Q: What does PET-MAD-S 1.6+D3(BJ) (machine-learned potential) give for ordered Hf0.75Zr0.25S1.25Se0.75 (space group Pm, no. 6)?
A: The bulk modulus B_0 is 35 GPa.

Q: What does MACE-MPA-0 (machine-learned potential) give for delafossite AgInO2 (space group R-3m)?
A: The bulk modulus B_0 is 96 GPa.

Task: estimate the DFT (PBE) result for Zr2CN (space group P4/mmm, no. 123).
Answer: bulk modulus B_0 238 GPa

Task: estimate the SevenNet-0 (machine-learned potential) result for Mg2Zn3CdO6 (space group Cm, no. 8).
Answer: bulk modulus B_0 118 GPa

Q: What does EAM (force field) give for Fe6CoPtPd2Ni2 (space group Cm, no. 8)?
A: The bulk modulus B_0 is 149 GPa.

Task: estimate the SevenNet-l3i5 (machine-learned potential) result for K2PbPCl (space group Cmmm, no. 65) (remark: doubtful: it relaxed to a cell whose proportions differ from the given one's by over 8%).
Answer: bulk modulus B_0 23 GPa

Task: estimate the DFT (PBE) result for ordered Mg1.5Zn0.5SnO4 (space group R-3m, no. 166).
Answer: bulk modulus B_0 142 GPa

Q: What does DFT-LDA give for ordered GeSe0.5Te0.5 (space group P2_1/m, no. 11)?
A: The bulk modulus B_0 is 39 GPa.
Experimentally, GeSe0.5Te0.5 (alloy, R3m) has a bulk modulus of 43 GPa (synchrotron powder XRD in a diamond anvil cell).

Task: estimate the r2SCAN+D3(BJ) result for ZnScGaO4 (space group Imma, no. 74).
Answer: bulk modulus B_0 180 GPa

Q: What does PET-OMat-S (machine-learned potential) give for ordered SiSe0.5S1.5 (space group C2, no. 5)?
A: The bulk modulus B_0 is 22 GPa.

Task: estimate the SevenNet-0 (machine-learned potential) result for Co3Pd (space group Pmm2).
Answer: bulk modulus B_0 157 GPa

Q: What does DFT (PBE) give for IrNi2Cu (space group Pmmm, no. 47)?
A: The bulk modulus B_0 is 209 GPa.

Task: estimate the DFT (PBEsol) result for ordered Y3Sc0.5Ga0.5N4 (space group C2/m, no. 12).
Answer: bulk modulus B_0 174 GPa

Q: What does DFT (PBEsol) give for YScInN3 (space group Imm2)?
A: The bulk modulus B_0 is 182 GPa.

Q: What does PET-OMat-S (machine-learned potential) give for MnNi4 (space group I4/mmm, no. 139)?
A: The bulk modulus B_0 is 117 GPa.

Q: What does PET-OMAD-S (machine-learned potential) give for ordered Ta0.25Nb0.75 (space group Fm-3m, no. 225)?
A: The bulk modulus B_0 is 154 GPa.